gold tin antimonide AuSnSb (space group F4̄3m) by HSE06 hybrid DFT -> electronic DOS in a window of about ±0.2 eV centered on the Fermi energy 0.239 states/eV per atom, mean magnitude of the group velocity on the Fermi surface 7.262 10⁵ m/s
Mo3TiSe4Te4 (space group Pm) by r2SCAN+rVV10 -> average nearest-neighbor distance at the 6-coordinate Ti site 2.664 Å
barium iridium oxide Ba₂IrO₄ (space group I4/mmm) by SevenNet-l3i5 (machine-learned potential) -> volume 16.0 Å3/atom
ZnNbVO6 (space group Cm), -1% uniaxial strain along [100] by HSE06 hybrid DFT -> lattice constant a 9.446 Å, b lattice parameter 3.659 Å, lattice parameter c 6.568 Å, ρ 4.814 g/cc, mean NN distance 1.793 Å, shortest O–neighbor distance in the first coordination shell 1.609 Å
Hf3Zr2TiPd6 (space group Cmm2) by r2SCAN meta-GGA -> ρ 10.83 g/cc, mean NN distance 2.712 Å, lattice constant a 4.796 Å, b lattice parameter 14.40 Å, lattice parameter c 6.235 Å, average nearest-neighbor distance at the 14-coordinate Pd site 3.028 Å
SnSr₂Ba₂GeS₈ (space group Pm) by MS1 -> computed minimum direct energy gap 2.973 eV
SrCa2As2 (space group P-3m1) by r2SCAN meta-GGA -> C13 26.98 GPa, C33 49.38 GPa, C44 32.66 GPa, VRH Poisson's ratio 0.257, polycrystalline longitudinal elastic wave velocity vl 4.541 km/s, polycrystalline shear wave velocity 2.597 km/s
cesium indium bismuth iodide Cs₂InBiI₆ (space group R3), using the Rb₂InBiI₆ cell parameters by HSE06 hybrid DFT -> computed bandgap 1.15 eV
Ti-Ir-Co-Al compound TiIrCoAl (space group F4̄3m) by optPBE-vdW -> elastic Debye temperature θD 415.2 K
BaSnBi2 (space group Cmcm), +2% biaxial strain in the (100) plane by DFT-LDA -> computed bandgap 0.00 eV
Zr2CoNiSi2 (space group R-3m) by PET-OMat-S (machine-learned potential) -> incompressibility 129 GPa
V-Cr-Mo-Mn compound V₂CrMo₃Mn₆ (space group I4mm), at 1.5 GPa by MACE-MPA-0 (machine-learned potential) -> volume 12.6 Å3/atom
Zr3Te2 (space group I4/mmm), +3% biaxial strain in the (001) plane by MS-PBEl -> electronic DOS in a window of about ±0.2 eV centered on the Fermi energy 0.515 states/eV per atom
Ba₃SSe₂ (space group P3̄m1), biaxial ε∥ = -1%, (112̄0) plane by r2SCAN meta-GGA -> volume 35.0 Å3/atom
Sr-Al-Sn compound Sr₃Al₂Sn₄ (space group C2/m) by GGA-PBEsol -> lowest optical-branch frequency at the BZ center (negative for an imaginary mode) 39.22 cm^-1
A15 V₃Ge (space group Pm3̄n), [110] axis strained uniaxially by +0.5% by GGA-PBEsol -> volume 13.0 Å3/atom; vs observed: unstrained V3Ge (Pm-3n): volume 13.65 Å³/atom (diffraction)